crystal	symmetry	system	experiment	functional	result
icosahedral boron arsenide (B₆As)	-	+0.75% shear strain between [0001] and [11-20]	B6As (R-3m): smallest direct gap 3.46 eV (film, room-temperature spectroscopic ellipsometry)	MS2	calculated Eg^dir 3.163 eV
trirutile Li₂TiF₆	-	-	-	GW (G₀W₀@HSE06)	calculated Eg^dir 9.663 eV
PtSe₅SF₂	P1	on the lattice of NiSe5SF2	-	evGW@r²SCAN	calculated Eg^dir 2.656 eV
Bi₄As₂O₃	P3̄m1	-	-	HSE06+D3	calculated Eg^dir 1.211 eV
K₂MgCl₂I₂	I4/mmm	at 2 GPa	-	DFT-HSE06	calculated Eg^dir 4.929 eV; median optical transition energy 9.410 eV
Mg2SiO4	P-3m1	-0.75% uniaxial strain along [1-100]	unstrained Mg2SiO4 (forsterite, Pnma): band gap 8.7 eV (300 K, normal-incidence specular reflectance)	HSE12s	calculated Eg^dir 7.093 eV; median optical transition energy 14.85 eV
V₂O₅	P1̄	-	V2O5 (Pmmn): smallest direct gap 2.3 eV (powder, diffuse reflectance)	HSE06+D3	calculated Eg^dir 3.925 eV; hole effective mass (harmonic mean over directions) 2.363 m_0
Y₆ScGaN₈	P2/m	-	-	r²SCAN-L	calculated Eg^dir 0.600 eV